AM05 predicts that B1 Mn1 Pb1 (P21/m) (parallel spin alignment) has a density of states within about 0.4 eV of the Fermi energy of 0.705 states/eV per atom, a spin polarisation in the vicinity of the Fermi level of -28.90 % and a largest local spin magnetic moment μ_spin of 2.250 Bohr magnetons.
optPBE-vdW gives Fe3 O8 Sb1 Zn2 (R-3m) a density of states within about 0.4 eV of the Fermi energy of 0.474 states/eV per atom, a spin polarisation in the vicinity of the Fermi level of -90.17 % and a largest local spin magnetic moment μ_spin of 3.750 Bohr magnetons.
HSE predicts that Ag2 P4 Sr3 Zn2 (P-3m1) has a density of states within about 0.4 eV of the Fermi energy of 0.024 states/eV per atom.
r²SCAN predicts that BaAg2CuF8 (I-4) (at 10 GPa) has a density of states within about 0.4 eV of the Fermi energy of 0.247 states/eV per atom, a spin polarisation in the vicinity of the Fermi level of 18.88 % and a largest local spin magnetic moment μ_spin of 0.704 Bohr magnetons.
LDA+U predicts that Fe1 O1 (P63/mmc) (magnetic moments in a 120° spiral) has a density of states within about 0.4 eV of the Fermi energy of 0.853 states/eV per atom, a largest local spin magnetic moment μ_spin of 3.675 Bohr magnetons and a relative energy ΔE (FM start = 0) of 112.0 meV per Fe atom. When Fe1 O1 (Fm-3m) is measured, the ordered moment is 4.03 μB (for Fe, for the composition Fe₀.₉₉O, at 8 K, by neutron diffraction, on a powder).
r²SCAN predicts that ordered Ti0.75Zr0.25Ru (C2/m) (constrained to the Hf3ZrRu4 lattice) has a density of states within about 0.4 eV of the Fermi energy of 0.322 states/eV per atom.
GGA-PBEsol gives Hf2 O8 Ta1 Zr1 (Pmm2) a density of states within about 0.4 eV of the Fermi energy of 0.383 states/eV per atom.
HSE predicts that Mn1 V11 (Immm) has a density of states within about 0.4 eV of the Fermi energy of 1.117 states/eV per atom.
rev-vdW-DF2 predicts that Ta3AsS6 (P21/m) has a density of states within about 0.4 eV of the Fermi energy of 0.451 states/eV per atom.
GGA-PBEsol predicts that Ag2 Au9 Cu1 (C2/m) (ε_biax = +1.5% in the (100) plane) has a density of states within about 0.4 eV of the Fermi energy of 0.267 states/eV per atom, a strain energy of 4.398 meV atom⁻¹ and an average in-plane stress (σxx + σyy)/2 (tensile > 0) of 2.751 GPa.
r²SCAN predicts that Al1 Ga4 Ir1 (I4/mcm) (ε_biax = -3.6% in the (001) plane) (remark: doubtful: the average over energy may be far from the value at the Fermi level itself, and can even change the other way) has a density of states within about 0.4 eV of the Fermi energy of 0.358 states/eV per atom.
r²SCAN gives ZrCo6Si6 (P6/mmm) (+3.38% shear strain between [1-100] and [0001]) a density of states within about 0.4 eV of the Fermi energy of 0.537 states/eV per atom, a strain energy of 5.576 meV atom⁻¹ and a shearing stress of 4.464 GPa.